Calculated properties

Compound; Symmetry; Case; lab value; Functional; Remark; Result
CoNiGeSi; Pm; 2/2 SL; -; DFT-PBE; -; "density ρ 7.124 g/cm3; average nearest-neighbor distance ⟨dNN⟩ 2.306 Å; unit cell dimension a 5.940 Å; cell parameter along the b axis 3.190 Å; lattice parameter c 10.74 Å; lattice angle β of the conventional cell 90.03 degrees"
GeSb2Se4; -; atomically thin sheet; -; DFT (LDA); doubtful; ionization potential 5.8 eV
SnPb; P4/mmm; 3/3 SL; -; DFT-PBE; -; V/N 30 Å³/atom
ScNb; P-6m2; 1/1 SL; -; DFT-PBE; -; V/N 21 Å³/atom
MgCdZn2O4; P3m1; 1 + 1 superlattice; -; DFT-HSE06; -; computed Eg 1.9 eV
Hf2TiCrN4; P-3m1; 2/2 SL; -; DFT-PBE; -; net magnetization 0.3 Bohr magnetons per atom
PtSSe; -; atomically thin sheet; -; PET-OMat-S (machine-learned potential); doubtful: it includes the strain energy of another functional's geometry; formation energy from the elements -0.4 eV atom⁻¹
InGa2N3; Imm2; -; -; DFT-PBE; -; me* 0.07 m₀
Pt; P63/mmc; -; Pt (Fm-3m): volume = 15.08 Å³/atom (diffraction); PET-MAD-S 1.6 (machine-learned potential); -; V/N 15 Å³/atom
Ti2PdZn; P4/mmm; -; -; MACE-MPA-0 (machine-learned potential); -; formation energy from the elements -0.3 eV atom⁻¹
TiSe2; -; atomically thin sheet, parallel-stacked bilayer, Se on top of Se; -; DFT-PBE; -; electron affinity (EA) 5.7 eV
ordered W0.5Mo0.5STe; P3m1; -; -; DFT (LDA); -; V/N 20 Å³/atom
Fe2MnCoPd2Ni2; Pmmm; 2/2 SL; -; LDA (VWN); -; net magnetization 1.4 Bohr magnetons per atom
VMoSSeTe2; P3m1; 1/1 SL; -; RPBE; -; net magnetization 0.1 Bohr magnetons per atom
ordered ZnS0.5Te0.25Se0.25; P-4m2; 1/1 SL; -; PET-OMat-S (machine-learned potential); -; formation energy from the elements -0.7 eV atom⁻¹
ZnIn2S4; -; atomically thin sheet, 180°-twisted bilayer with S directly above non-interfacial S; -; PBE+D3(BJ); -; binding energy per unit area between the two layers 0.510 J/m2
InMnO3; P63/mmc; -; -; MACE-MPA-0 (machine-learned potential); not the ground state; V/N 12 Å³/atom
ordered PtGe0.25Si0.75; Pm; -; -; DFT-PBEsol; -; formation energy from the elements -0.7 eV atom⁻¹
L12 Ni3Ge; Pm-3m; -; -; DFT-PBE; -; V/N 11 Å³/atom
ordered In0.5Ga0.5Se; -; atomically thin sheet, 180°-twisted bilayer, Se-on-In stacking; -; PBE+D3(BJ); doubtful; electron affinity (EA) 4.7 eV
WSiGe; P4/mmm; 1/1 SL; -; SevenNet-0 (machine-learned potential); -; K0 174 GPa
CuNi; P4/mmm; 3/3 SL; -; DFT-PBE; -; net magnetization 0.3 Bohr magnetons per atom
MoSe2; -; sheet, two layers, turned 180°, Se over a hollow; -; HSE06@PBE; -; ionization potential 5.2 eV
ordered Sn0.5Ge0.5SSe0.75Te0.25; P3m1; 4/4 SL; -; PBE+D3(BJ); -; density of states within about 0.4 eV of the Fermi energy 0.250 states/eV per atom